{"compound": "Fr₂PdH₆", "space_group": "Fm3̄m", "system": "under 2 GPa pressure", "method": "r²SCAN", "calculated smallest direct gap [eV]": 3.601}
{"compound": "BaSrCa2O2Te2", "space_group": "P3m1", "system": "+1.2% biaxial strain in the (0001) plane", "method": "B3PW91", "calculated smallest direct gap [eV]": 3.303}
{"compound": "Sn3Ge3Se2Te4", "space_group": "Cm", "system": "at 3 GPa", "method": "LDA", "calculated smallest direct gap [eV]": 0.274}
{"compound": "KMg4Sb3", "space_group": "R-3m", "system": "+3% biaxial strain in the (0001) plane, other dimensions held", "method": "evGW0@r2SCAN", "calculated smallest direct gap [eV]": 1.506}
{"compound": "cooperite (PtS)", "system": "(110) biaxial strain, ε = -2.4%", "method": "SCAN+rVV10", "calculated smallest direct gap [eV]": 1.075, "experiment": "PtS (tetragonal, B17, P42/mmc): band gap 0.64 eV (polycrystal, thermal gap, p-type)"}
{"compound": "MgAg₂SnSe₄", "space_group": "I4̄2m", "system": "(100) biaxial strain, ε = +0.5%", "method": "HSE06", "calculated smallest direct gap [eV]": 1.043, "strain energy [meV/atom]": 0.167, "average in-plane stress (tensile positive) [GPa]": 0.194}
{"compound": "Ba₂SnPbO₆", "space_group": "C2/m", "method": "PBEsol+D3(BJ)", "calculated smallest direct gap [eV]": 0.573}
{"compound": "RbK₄CuO₂S", "space_group": "P4/mmm", "method": "evGW0@r2SCAN", "calculated smallest direct gap [eV]": 3.067}
{"compound": "Y₂ScNa₃O₆", "space_group": "C2/m", "system": "in the Y₂ScCu₃O₆ lattice", "method": "HSE06", "calculated smallest direct gap [eV]": 3.652}
{"compound": "AgAsO₃", "space_group": "C2/m", "method": "HISS+SOC", "calculated smallest direct gap [eV]": 3.005}
{"compound": "Sr₂YAuO₆", "space_group": "Fm3̄m", "system": "in the Ba₂YAuO₆ lattice", "method": "HSE06", "calculated smallest direct gap [eV]": 3.310}
{"compound": "CdAl2S4", "space_group": "R-3m", "system": "on the lattice of MgAl2S4", "method": "LDA", "calculated smallest direct gap [eV]": 1.439, "experiment": "unstrained CdAl2S4 (I-4): band gap 3.94 eV (single crystal, 85 K, transmittance and reflectance)"}